Calculated properties

compound	symmetry	system	method	calculated band-gap energy [eV]	measured
ordered AlTa0.5Nb0.5N2O	P1	ε_[100] = -1.6%, uniaxial	PBE	2.9	-
WVS3Se	P3m1	ε_[11-20] = +3%, uniaxial	r2SCAN	0.0	-
dimercury diiodide	Fm-3m	-	r²SCAN+D3(BJ)	0.0	HgI (I4/mmm): band gap 2.37 eV (at 300 K, by optical absorption, on a single crystal)
Hf2MoCN2	P3m1	-1.5% (0001) biaxial strain, out-of-plane dimension fixed	PBE+rVV10L	0.0	-
W3ReTe8	P-6m2	at 1.5 gigapascals	LDA	0.0	-
ordered SnS0.25Se0.5Te0.25	Pmm2	+2% equibiaxial strain in (001)	PBEsol	0.0	-
ZrMo3S8	Pmm2	-	rev-vdW-DF2	0.0	-
BaTlSiH	P3m1	-	GW (G₀W₀@PBE)	0.3	-
Na3As	Fm-3m	-1.5% uniaxial strain along [110]	HSE06@PBE	0.9	-
VSSe	P3m1	+1.6% (0001) biaxial strain, out-of-plane dimension fixed	PBE+D3(BJ)	0.0	-
Li9Ge4	P6_3/mmc	under uniaxial strain of +2.4% in the [0001] direction, other dimensions fixed	PBE	0.0	-
2H-stannic sulfide	P-3m1	-	HSE06	2.1	band gap 2.2 eV (n-type)
Si7C	P-43m	-	PBEsol	0.0	-
elemental sulfur	P3_221	ε_[1-100] = -1.5%, uniaxial	GW (G₀W₀@PBE)	2.8	unstrained S (Fddd): band gap 2.65 eV (direct)
aluminium nitride	-	-	GW (G₀W₀@PBE)	5.5	band gap 6.23 eV (wurtzite, direct)
erbium dialuminide	Fd-3m	-	r2SCAN	0.0	-